Calculated properties

Task: estimate the PBE result for In3P2Sb [Imm2].
Answer: mass per unit volume 4.963 g/cc, ⟨dNN⟩ 2.625 Å, a-axis length 4.366 Å, b lattice parameter 13.11 Å, unit-cell parameter c 6.177 Å and average In-site bond length (4 nearest neighbors) 2.679 Å

Q: What does vdW-DF-cx give for tetragonal SnZnAu2S4 [I-4]?
A: The ΔHf is -0.31 eV atom⁻¹.

Q: What does PBEsol give for tetragonal In4SbAs2P [P-42m]?
A: The mass per unit volume is 5.446 g/cc, the ⟨dNN⟩ is 2.626 Å, the a-axis length is 6.153 Å, the unit-cell parameter c is 6.136 Å and the average In-site bond length (4 nearest neighbors) is 2.663 Å.

Task: estimate the PBE+D3(BJ) result for demicheleite-(Br) (BiSBr) [Pnma] (uniaxial strain ∥ [010]: +3.6%).
Answer: atomic volume 27.0 Å³ per atom
Experimentally, unstrained BiSBr (Pnma) has a volume of 26.00 Å³/atom (diffraction).

Q: What does LDA give for rhombohedral ZnSiN2 [R3m] (remark: doubtful: it includes the strain energy of another functional's geometry)?
A: The ΔHf is -0.82 eV atom⁻¹.

Task: estimate the SevenNet-l3i5 (machine-learned potential) result for monoclinic TaScPb2S6 [C2/m].
Answer: atomic volume 23.2 Å³ per atom

Task: estimate the EAM (force field) result for W2Mo [P-3m1] (+3% biaxial strain in the (0001) plane, other dimensions held).
Answer: minimum optical phonon frequency ω_min at the Γ point (imaginary modes negative) 131.2 1/cm

Q: What does PBE+D3(BJ) give for monoclinic MoTaS4 [Cm] ((100)-plane biaxial strain: -1.5%)?
A: The density of states N(E) averaged over approximately EF ± 0.2 eV is 0.465 states/eV per atom, the elastic strain energy is 7.099 meV/atom and the avg. in-plane stress (+ = tension) is -4.168 GPa.

Q: What does WC give for rhombohedral Mn2Ba3O8 [R-3m]?
A: The net magnetic moment μ is 0.31 μB per atom.

Q: What does rigid-ion Morse (force field) give for rhombohedral Al2O3 [R3m] (remark: without LO-TO splitting)?
A: The highest Γ-point phonon frequency is 883 1/cm.
Experimentally, Al2O3 (corundum, R-3c) has a highest zone-centre phonon of 751 cm⁻¹ (ceramic, Raman backscattering).

Task: estimate the r2SCAN result for YScN2 [P4/mmm].
Answer: minimum optical phonon frequency ω_min at the Γ point (imaginary modes negative) -117.8 1/cm

Task: estimate the r2SCAN result for hexagonal PbMgCu4 [P-6m2] (under 10 GPa).
Answer: atomic volume 14.0 Å³ per atom

Task: estimate the PBEsol result for tetragonal Ru2SnPb3O9 [P4/mmm].
Answer: atomic volume 12.6 Å³ per atom

Task: estimate the PET-OMat-S (machine-learned potential) result for tetragonal AuNaSe [P4/nmm].
Answer: ΔHf -0.45 eV atom⁻¹

Q: What does PET-OMat-S (machine-learned potential) give for tetragonal Gd2AgGe2 [P4/mbm]?
A: The minimum optical phonon frequency ω_min at the Γ point (imaginary modes negative) is 41.60 1/cm.

Q: What does PBE give for tetragonal AlGa3Sc4N8 [P-4]?
A: The atomic volume is 13.0 Å³ per atom.

Task: estimate the rev-vdW-DF2 result for rhombohedral AlBiSb2Te6 [R3m] ((0001)-plane biaxial strain: +0.8%).
Answer: density of states N(E) averaged over approximately EF ± 0.2 eV 0.051 states/eV per atom, elastic strain energy 0.812 meV/atom and avg. in-plane stress (+ = tension) 0.510 GPa

Task: estimate the PBEsol result for cubic IrSi [P2_13] (uniaxial strain ∥ [001]: +0.5%) (remark: without LO-TO splitting).
Answer: highest Γ-point phonon frequency 358 1/cm

Q: What does PET-OMAD-S (machine-learned potential) give for tetragonal Pb2Ba3 [P4_32_12]?
A: The atomic volume is 39.8 Å³ per atom.

Task: estimate the PBE result for monoclinic CoFe5Mn [Cm] ((100)-plane biaxial strain: +1.5%).
Answer: theoretical band gap 0.00 eV

Task: estimate the LDA result for rhombohedral WHfCSi [R3m].
Answer: density of states N(E) averaged over approximately EF ± 0.2 eV 0.401 states/eV per atom and average vF 3.874 10⁵ m/s

Task: estimate the GFN1-xTB (tight binding) result for InN [F-43m] (-1.5% uniaxial strain along [110]).
Answer: atomic volume 17.3 Å³ per atom
Experiment gives unstrained InN (P63mc) a volume of 15.39 Å³/atom (diffraction).

Q: What does MACE-MPA-0 (machine-learned potential) give for hexagonal SnIn2CuO6 [P-6m2]?
A: The minimum optical phonon frequency ω_min at the Γ point (imaginary modes negative) is -32.46 1/cm.

Task: estimate the PBEsol result for cubic FePb2I6 [Fm-3m].
Answer: theoretical band gap 0.00 eV